LDA gives InSb5Se4Te5 (space group No. 8) (remark: doubtful: the gap is so narrow that the bands may be inverted) a hole effective mass (harmonic mean over directions) of 0.566 m_e.
PBEsol predicts that Mn on the Cu site (MnCu) (8-fold site) in CuFeSb (space group No. 160) (1/8 substitution) has a N(E) within ~0.4 eV of EF of 0.641 states/eV per atom, a spin polarization near EF of -17.50 %, a total magnetization of the cell of 19.81 μ_B and a largest single-site spin moment (m_max) of 3.044 μ_B.
HSE06 gives P on the Te site (PTe) (site 1 of 6) in MgCd4HgTe6 (space group No. 8) (1/18 substitution) (remark: doubtful: it includes the strain energy of another functional's geometry) a substitution energy E_sub of 2.01 eV.
LDA predicts that a sheet of ZrS3 (space group P21/m) (2 layers) has a calculated energy band gap of 0.97 eV. In the lab, bulk ZrS3 (P21/m) shows a band gap of 1.91 eV.
HSE12 predicts that the (010) surface of ZrMnP (space group No. 62) (5.4 Å thick film) has a N(E) within ~0.2 eV of EF of 0.310 states/eV per atom, a spin polarization near EF of 41.74 % and a largest single-site spin moment (m_max) of 3.936 μ_B.
OFR2 predicts that a (110) film of Nb5Pd4As4 (about 7 Å thick) has a calculated energy band gap of 0.00 eV.
r2SCAN+D3(BJ) predicts that plutonium(III) iodide (space group No. 63) has a V/N of 37.5 Å3/atom.
r²SCAN gives Mn5CoNi4 (space group No. 83) a V/N of 12.3 Å3/atom.
vdW-DF gives YMgZn11 (space group No. 12) (middle pair) a N(E) within ~0.4 eV of EF of 0.240 states/eV per atom.
PET-OMat-S (machine-learned potential) predicts that the (110) surface of CsRbTe3 (space group No. 36) (6.8 Å thick film) has a surface energy σ of 0.10 J m-2.
TASK gives Pt on the Pd site (PtPd) in C11b Ti2Pd (20% Pt doping) a N(E) within ~0.4 eV of EF of 0.594 states/eV per atom.
PET-OMat-S (machine-learned potential) gives Pd on the Rh site (PdRh) (next to 5 Rh and 7 Ru) in Ru5Rh7 (space group No. 10) (1/14 substitution) a substitution energy E_sub of 0.41 eV.
PBEsol gives Ca2Cu3O5 (space group Cmmm) a N(E) within ~0.2 eV of EF of 0.298 states/eV per atom, an arithmetic mean of the Voigt and Reuss shear moduli of 52.54 GPa, a Young's modulus (Voigt–Reuss–Hill average) of 138.2 GPa, a Hill-averaged Poisson ratio of 0.316, a longitudinal sound velocity vl (polycrystalline) of 6.226 km/s and a vt (polycrystal) of 3.232 km/s.
PBEsol gives the (010) surface of copper germanium sulphide (space group No. 43) (11.2 Å thick film) a surface energy σ of 0.48 J m-2.
HSE06 predicts that the (100) surface of Li2RaSiS4 (space group I-42m) (9.9 Å film) has an EA of 2.91 eV.
HSE06 predicts that Nb2Ge (space group No. 140) has a N(E) within ~0.4 eV of EF of 0.548 states/eV per atom.
r²SCAN gives the (010) surface of BaAu2SnS4 (space group I222) (11.5 Å film) a surface energy σ of 0.15 J m-2.
HSE06 predicts that Hg substituting for In (site 3 of 7) in In7P4As3 (space group Cm) (14.3% Hg) has a calculated largest energy gap near the Fermi level of 0.522 eV and a calculated gap between the highest occupied and lowest unoccupied levels of 0.000 eV.
PET-OMat-S (machine-learned potential) predicts that Y3Sb2Te (space group No. 164) has an arithmetic mean of the Voigt and Reuss shear moduli of 31.83 GPa, a Young's modulus (Voigt–Reuss–Hill average) of 81.15 GPa, an elastic stiffness c11 of 101.5 GPa, an elastic stiffness c12 of 32.77 GPa, an elastic stiffness c13 of 46.66 GPa and an elastic stiffness c33 of 84.76 GPa.
PBEsol+DMFT gives Co substituting for Cu in stannite Cu2CdSnSe4 (space group I-42m) (1 in 8) a largest screened d-shell local moment in the paramagnetic phase of 1.920 μ_B and a highest instantaneous on-site magnetic moment of the d electrons of 1.986 μ_B.
GAM predicts that Zn on the Ni site (ZnNi) in Rh3Ni (space group No. 221) (1/8 substitution) (remark: doubtful) has a total magnetization of the cell of 19.26 μ_B.
SevenNet-l3i5 (machine-learned potential) gives Ta2V2C3 (space group No. 2) a V/N of 11.3 Å3/atom.
PBEsol gives S on the As site (SAs) (site 6 of 8) in InAl3B4As8 (space group No. 8) (1/24 substitution) (remark: doubtful: it relaxed to a cell whose proportions differ from the given one's by over 8%) a N(E) within ~0.4 eV of EF of 0.138 states/eV per atom.
HSEsol gives Fe2Co3Ir7 (space group No. 65) a N(E) within ~0.4 eV of EF of 0.539 states/eV per atom, a spin polarization near EF of 14.48 %, a largest single-site spin moment (m_max) of 3.539 μ_B and an enthalpy of mixing ΔH_mix from the Cmmm end members Fe5Ir7 and Co5Ir7 of -58.45 meV per atom.
HLE17 predicts that Ba3CaTe2Se2 (space group No. 65) has a hole effective mass (harmonic mean over directions) of 0.553 m_e.
r2SCAN+rVV10 predicts that the (101) surface of Hf5Fe4Pd (space group No. 123) (12.1 Å thick film) (remark: doubtful: it includes the strain energy of another functional's geometry) has a surface energy σ of 3.04 J m-2.
MS0 predicts that P on the O site (PO) (site 3 of 4) in Ba4Zr3O10 (space group No. 139) (1/20 substitution) (remark: doubtful: it includes the strain energy of another functional's geometry) has a substitution energy E_sub of 5.97 eV.
PBEsol gives the (110) surface of ScHfCo2 (space group P4/mmm) (4.4 Å film) a surface energy σ of 1.79 J m-2.
SevenNet-l3i5 (machine-learned potential) predicts that a neutral Ta monovacancy (VTa) in Ta2PtAl3 (space group No. 166) (24-site supercell, all Δμ = 0 relative to the elemental phases) has a ΔEf of 1.69 eV.
HSE06 predicts that Ge2Si2C (space group No. 44) has a calculated energy band gap of 0.00 eV.
r²SCAN predicts that neutral antisite Te on the I sublattice (TeI) in Cs2TeCl4I2 (space group No. 87) (36-site supercell, all Δμ = 0 relative to the elemental phases) has a ΔEf of 2.03 eV.
MACE-MPA-0 (machine-learned potential) predicts that Mg3CuO4 (space group No. 221) has a formation energy per atom of -2.29 eV atom⁻¹.